Calculated properties

zinc-blende ZrC [F-43m] by RPBE → shear modulus (Hill average) 39.49 GPa, Young's modulus (Hill average) 108.8 GPa, elastic constant C11 179.0 GPa, elastic constant C12 134.2 GPa, elastic constant C44 57.72 GPa [experiment: ZrC (Fm-3m): shear modulus = 162 GPa (298 K), Young's modulus = 400 GPa (298 K)]
Al2SeS [R3m] by DFT (LDA) → calculated band gap 1.10 eV
MgZn2O3 [P-3m1] by DFT (LDA) → calculated smallest direct gap 1.785 eV [experiment: MgZn2O3 (alloy, P63mc): band gap = 3.99 eV (film, optical transmission)]
Zn4SSeTe2 [P2/m, #10] by MACE-MPA-0 (machine-learned potential) → lowest optical phonon at the zone centre (negative if imaginary) -85.41 cm⁻¹
R8 Ge [R-3] by DFT (LDA) (remark: doubtful: the average over energy may be far from the value at the Fermi level itself, and can even change the other way) → density of states within about 0.2 eV of the Fermi level 0.146 states/eV per atom
W2SSe3 [P2/m, #10], +2% biaxial strain in the (001) plane, other dimensions held by GFN1-xTB (tight binding) → calculated smallest direct gap 1.718 eV
AlGaNAs [R3m, #160] by DFT-PBE → density 4.747 g/cm³, mean distance to the nearest neighbour 2.102 Å, lattice constant a 3.030 Å, lattice constant c 24.49 Å
Ti2ZrN3 [C2/c, #15] by LAK → density of states within about 0.4 eV of the Fermi level 0.426 states/eV per atom
Mn2TeO6 [P42/mnm, #136] by DFT-PBEsol (remark: doubtful) → density of states within about 0.4 eV of the Fermi level 0.232 states/eV per atom, spin polarisation near the Fermi level 2.98 %
GdLa3O4Cl4 [Pmm2, #25] by PBE+U → lattice constant a 4.092 Å, lattice constant b 8.184 Å, lattice constant c 6.942 Å
CuVO4 [Imma, #74], +3% uniaxial strain along [001] by DFT (LDA) → calculated smallest direct gap 0.438 eV
ReZrS4 [P-6m2, #187], -1% biaxial strain in the (0001) plane by vdW-DF → density of states within about 0.2 eV of the Fermi level 0.561 states/eV per atom
w-BN [P63mc], +1.5% uniaxial strain along [0001], other dimensions held by DFT (r2SCAN) → energy relative to the unstrained cell 4.077 meV/atom, uniaxial stress, positive in tension 15.03 GPa
AlGaPSb [Pmm2, #25] by PET-OMAD-S (machine-learned potential) → lowest optical phonon at the zone centre (negative if imaginary) 74.98 cm⁻¹
TlCsCl3 [Fm-3m, #225] by PET-OMAD-S (machine-learned potential) → volume 33.6 Å³/atom
body-centered cubic Mo by DFT-PBE → bulk modulus 259 GPa [experiment: bulk modulus = 272.5 GPa (298 K, isothermal)]
TiSnPb2O6 [P4mm, #99] by DFT-PBE → density 8.121 g/cm³, mean distance to the nearest neighbour 2.063 Å, lattice constant a 5.663 Å, mean distance from the Sn site to its 5 nearest neighbours 2.073 Å
TiZrSr2O6 [P4/mmm, #123] by LAK (remark: doubtful: it includes the strain energy of another functional's geometry) → formation energy -3.55 eV/atom
PdS2 [Pa-3, #205], on the lattice of PdSe2 by DFT (r2SCAN) → density of states within about 0.4 eV of the Fermi level 0.608 states/eV per atom, elastic constant C11 -14.35 GPa, elastic constant C12 65.03 GPa, elastic constant C44 28.51 GPa
Sn8AuPd [C222, #21] by MACE-MPA-0 (machine-learned potential) → volume 25.4 Å³/atom
AlGa5N5P [P3m1, #156] by PET-OMAD-S (machine-learned potential) → shear modulus (Hill average) 80.27 GPa, Young's modulus (Hill average) 205.4 GPa, elastic constant C11 259.3 GPa, elastic constant C12 112.1 GPa, elastic constant C13 85.12 GPa, elastic constant C33 313.6 GPa
LiS [P-62m, #189] by PW91 → volume 17.4 Å³/atom
IrO2, sheet by r²SCAN+SOC → work function 6.59 eV
eta2-AlCu [C2/m], +0.8% biaxial strain in the (100) plane by PET-OMat-S (machine-learned potential) → volume 14.1 Å³/atom [experiment: unstrained AlCu (C2/m): volume = 14.03 Å³/atom (diffraction)]